First-principles data

- Ti4S2Se5Te (#156): r²SCAN+D3(BJ) volume 22 Å3/atom
- dibismuth triselenide (#114): GGA-PBEsol volume 31 Å3/atom; vs observed: Bi2Se3 (R-3m): volume = 28.38 Å³/atom (diffraction)
- La2Ir4GeSn3 (#115): GGA-PBEsol volume 21 Å3/atom
- wurtzite ZnO (P63mc), -1.2% biaxial strain in the (10-10) plane: HSE volume 12 Å3/atom; vs observed: unstrained ZnO (P63mc): volume = 11.90 Å³/atom (293 K, diffraction)